Computed values

ordered Si₀.₅Ge₀.₅ (Pmma), under an applied pressure of 6 GPa
functional: SCAN
remark: without LO-TO splitting
maximum zone-center phonon frequency (no LO-TO splitting): 531 cm⁻¹
observed: Si0.5Ge0.5 (diamond-type random alloy, Fd-3m): highest zone-centre phonon 490 cm⁻¹ (film, 300 K, Raman scattering)

ordered Ge₀.₁₂₅Si₀.₈₇₅ (P-4m2), -3% biaxial strain in (001), no Poisson relaxation
functional: PBE
remark: without LO-TO splitting
maximum zone-center phonon frequency (no LO-TO splitting): 526 cm⁻¹

β-Sn (I41/amd), -2.4% uniaxial strain along [110], other dimensions held
functional: PBE
remark: without LO-TO splitting
maximum zone-center phonon frequency (no LO-TO splitting): 130 cm⁻¹
observed: Sn (β-Sn, I41/amd): highest zone-centre phonon 126.6 cm⁻¹ (Γ5 mode, zero-pressure value of fit to pressure data, Raman spectroscopy)

SnSe, atomically thin sheet, strained +1.5% along both in-plane axes
functional: LDA
remark: without LO-TO splitting
maximum zone-center phonon frequency (no LO-TO splitting): 203 cm⁻¹

cubic SrF2 (Fm-3m), -0.75% biaxial strain in the (001) plane
functional: PBEsol
remark: without LO-TO splitting
maximum zone-center phonon frequency (no LO-TO splitting): 292 cm⁻¹
observed: unstrained SrF2 (fluorite, Fm-3m): highest zone-centre phonon 383 cm⁻¹ (300 K)

Zn6GaAl3O12 (Cm)
functional: MACE-MPA-0 (machine-learned potential)
remark: without LO-TO splitting
maximum zone-center phonon frequency (no LO-TO splitting): 741 cm⁻¹

ordered Cd₀.₆Hg₀.₂Zn₀.₂Te (Cm)
functional: r²SCAN
remark: without LO-TO splitting
maximum zone-center phonon frequency (no LO-TO splitting): 171 cm⁻¹

Ga₂AlAs₃ (Imm2), [010] axis strained uniaxially by +0.8%
functional: GFN1-xTB (tight binding)
remark: without LO-TO splitting
maximum zone-center phonon frequency (no LO-TO splitting): 322 cm⁻¹

ordered In₀.₅Ga₀.₅N (R-3m), under an applied pressure of 4 GPa
functional: GFN1-xTB (tight binding)
remark: without LO-TO splitting
maximum zone-center phonon frequency (no LO-TO splitting): 377 cm⁻¹

IrPdSi₂ (Pmc2₁)
functional: PET-OMat-S (machine-learned potential)
remark: without LO-TO splitting
maximum zone-center phonon frequency (no LO-TO splitting): 411 cm⁻¹

Heusler Ni2MnSn (Fm-3m)
functional: PBE
remark: without LO-TO splitting
maximum zone-center phonon frequency (no LO-TO splitting): 208 cm⁻¹

wurtzite SnC (P6₃mc)
functional: PBE
remark: without LO-TO splitting
maximum zone-center phonon frequency (no LO-TO splitting): 615 cm⁻¹

MnCoNi₂ (R3m)
functional: MEAM (force field)
remark: without LO-TO splitting
maximum zone-center phonon frequency (no LO-TO splitting): 311 cm⁻¹

In2CO (P3m1)
functional: SevenNet-l3i5 (machine-learned potential)
remark: without LO-TO splitting
maximum zone-center phonon frequency (no LO-TO splitting): 594 cm⁻¹

tetragonal ZnF₂, +1.5% shear, axes [001] and [100]
functional: PBE
remark: without LO-TO splitting
maximum zone-center phonon frequency (no LO-TO splitting): 480 cm⁻¹
observed: unstrained ZnF2 (P42/mnm): highest zone-centre phonon 522 cm⁻¹ (polarized Raman scattering at room temperature)

NiSi₂ (Fm-3m)
functional: LDA
remark: without LO-TO splitting
maximum zone-center phonon frequency (no LO-TO splitting): 335 cm⁻¹

CaZn₃O₄ (Pm)
functional: MACE-MPA-0 (machine-learned potential)
remark: without LO-TO splitting
maximum zone-center phonon frequency (no LO-TO splitting): 516 cm⁻¹

tetragonal WSi₂ (I4/mmm), [001] axis strained uniaxially by -1.2%
functional: PBE
remark: without LO-TO splitting
maximum zone-center phonon frequency (no LO-TO splitting): 453 cm⁻¹
observed: WSi2 (I4/mmm): highest zone-centre phonon 450 cm⁻¹ (film, Raman scattering)

ordered Sr₀.₅Ca₀.₅F₂ (R-3m), +3% biaxial strain in (0001), no Poisson relaxation
functional: PBEsol
remark: without LO-TO splitting
maximum zone-center phonon frequency (no LO-TO splitting): 306 cm⁻¹

HfSc₃N₄ (Pm-3m), [001] axis strained uniaxially by +3%
functional: MACE-MPA-0 (machine-learned potential)
remark: without LO-TO splitting
maximum zone-center phonon frequency (no LO-TO splitting): 505 cm⁻¹

tetragonal rutile SnO₂, [001] axis strained uniaxially by +3%
functional: PBEsol
remark: without LO-TO splitting
maximum zone-center phonon frequency (no LO-TO splitting): 728 cm⁻¹
observed: unstrained SnO2 (P42/mnm): highest zone-centre phonon 781 cm⁻¹ (Raman)

ordered Mg₀.₂₅Zn₀.₇₅O (P3m1), [0001] axis strained uniaxially by -2%
functional: PBE
remark: without LO-TO splitting
maximum zone-center phonon frequency (no LO-TO splitting): 571 cm⁻¹

Cd4Mn2S3Se3 (P3m1)
functional: PET-OMat-S (machine-learned potential)
remark: without LO-TO splitting
maximum zone-center phonon frequency (no LO-TO splitting): 299 cm⁻¹

Ga3AlAs3Sb (Pm)
functional: PET-OMat-S (machine-learned potential)
remark: without LO-TO splitting
maximum zone-center phonon frequency (no LO-TO splitting): 340 cm⁻¹